PET-MAD-S 1.6 (machine-learned potential) predicts that ordered LiHgP0.5Sb0.5 (R3m) (-1.5% axial strain in the [1-100] direction) has a lowest q = 0 optical phonon frequency ν_opt (minus sign if imaginary) of 22.96 cm^-1.
DFT (PBEsol) predicts that AlAg (P4/mmm) has a ρλ perpendicular to the c-axis of 8.049 10⁻¹⁶ Ω m² and a ρ0λ along c of 8.110 10⁻¹⁶ Ω m².
HSE06 hybrid DFT predicts that LaAg (Pm-3m) has a volume per atom of 28.2 A^3/atom. Experiment gives it a volume of 26.58 Å³/atom (diffraction).
DFT (PBEsol) gives ordered Ga0.75Al0.25N (I-42m) (+1.2% biaxial strain parallel to (001)) (remark: without LO-TO splitting) a maximum zone-center phonon frequency (no LO-TO splitting) of 690 cm^-1.
PET-OMAD-S (machine-learned potential) gives AlGaPdLa (R3m) a bulk modulus of 82 GPa.
HSE12 gives RhIr3Co2Ta2 (Fmmm) a volume per atom of 13.6 A^3/atom.
DFT (PBEsol) predicts that Rb3CsTeHI (Imm2) (applied [100]–[010] shear of +1.5%) (remark: without LO-TO splitting) has a maximum zone-center phonon frequency (no LO-TO splitting) of 698 cm^-1.
HSE06 hybrid DFT predicts that Ti3CoRh2 (P4/mmm) has a theoretical Eg of 0.00 eV.
DFT (PBEsol) gives InAgAu4 (C2/m) (uniaxial [001] strain of +1.6%, laterally clamped) a mean density of states in a window of roughly ±0.2 eV centred on EF of 0.323 states/eV per atom, an elastic strain energy of 2.179 meV atom⁻¹ and a uniaxial stress (tension positive) of 2.449 GPa.
DFT (PBEsol) predicts that rock-salt chromium nitride (Fm-3m) has a volume per atom of 8.3 A^3/atom. When CrN (Fm-3m) is measured, the volume is 8.92 Å³/atom (diffraction).
AM05 predicts that RbIF (I4/mmm) (remark: without LO-TO splitting) has a maximum zone-center phonon frequency (no LO-TO splitting) of 270 cm^-1.
DFT (PBEsol) predicts that LuInRb2S4 (P2/m) has a total (electronic + ionic) dielectric constant of 13.6.